First-principles data

Task: estimate the PW91 result for Na$_3$LiH$_4$ (Pm$\bar{3}$m).
Answer: mean electron effective mass 0.64 m_e

Task: estimate the DFT-PBEsol result for Ni$_2$CuSn (Ama2).
Answer: lattice constant a 4.242 Å, lattice constant b 9.209 Å, lattice constant c 5.251 Å, density 9.703 g/cm³, mean distance to the nearest neighbour 2.534 Å and shortest distance between two atoms 2.508 Å

Task: estimate the DFT-r2SCAN result for HfTaNb$_4$N$_6$ (Amm2).
Answer: density of states within about 0.4 eV of the Fermi level 0.264 states/eV per atom

Task: estimate the HSE06@PBE result for a sheet of Mo2S3Se (C2/m) (2 layers).
Answer: theoretical band gap 1.79 eV
Measurements on Mo2S3Se (alloy, P63/mmc) find an optical gap of 1.79 eV (1 layer, photoluminescence).

Task: estimate the PET-OMat-S (machine-learned potential) result for Na$_3$Cl$_2$Br (I4/mmm).
Answer: formation energy -1.86 eV/atom

Task: estimate the RPBE result for half-Heusler HfNiSi.
Answer: theoretical band gap 0.71 eV

Q: What does SevenNet-0+D3(BJ) (machine-learned potential) give for MoSeTe (R3m)?
A: The shear modulus (Hill average) is 19.00 GPa, the Young's modulus (Hill average) is 50.92 GPa, the elastic constant C11 is 115.7 GPa, the elastic constant C12 is 67.77 GPa, the elastic constant C13 is 20.45 GPa and the elastic constant C33 is 66.99 GPa.

Task: estimate the MACE-MPA-0 (machine-learned potential) result for SnSiGe$_2$ (001) (C2/m) (21.3 Å layer with hydrogen surface passivation).
Answer: surface energy relative to the bulk and H2 molecules 0.358 J/m²

Q: What does RPBE give for a neutral S vacancy defect in germanium(II) sulfide (R3m) (32-atom supercell, S-rich conditions) (remark: doubtful: it includes the strain energy of another functional's geometry)?
A: The formation energy is 1.20 eV.

Q: What does DFT-PBE give for silver subfluoride (Ag2F) (P-3m1)?
A: The volume is 15.8 Å³/atom.
When it is measured, the volume is 14.56 Å³/atom (diffraction).

Q: What does BLYP give for TiNiGeSi (100) (Pmn2$_1$) (thickness t = 3.9 Å) (remark: doubtful)?
A: The density of states within about 0.2 eV of the Fermi level is 0.665 states/eV per atom.

Q: What does DFT-PBEsol give for the (010) surface of HfZrO4 (Pc) (5.0 Å film)?
A: The ionization energy is 7.24 eV.